Comparing methods with experiment: volume

CuCN2 (Cmcm): calculated: r2SCAN 10.89 Å³/atom; PET-OMat-S (machine-learned potential) 10.35 Å³/atom; r2SCAN+D3(BJ) 10.54 Å³/atom; PBEsol 9.901 Å³/atom; r2SCAN+rVV10 10.57 Å³/atom; rev-vdW-DF2 10.84 Å³/atom; SevenNet-l3i5 (machine-learned potential) 11.66 Å³/atom | experiment: 10.86 Å³/atom (diffraction)
lacunar spinel GaMo4Se8: calculated: r2SCAN 20.72 Å³/atom; PBE 20.94 Å³/atom; PET-OMat-S (machine-learned potential) 20.88 Å³/atom; MACE-MPA-0 (machine-learned potential) 21 Å³/atom; SevenNet-l3i5 (machine-learned potential) 21.03 Å³/atom; PBEsol 19.93 Å³/atom | experiment: 20.20 Å³/atom (65 K, diffraction); 20.42 Å³/atom (300 K, diffraction)
Ba5Er2Al2ZrO13 (P63/mmc): calculated: r2SCAN 16.61 Å³/atom | experiment: 16.42 Å³/atom (diffraction)
C8H2O3Br2 (P-1): calculated: r2SCAN+rVV10 13.51 Å³/atom | experiment: 14.32 Å³/atom (297 K, diffraction)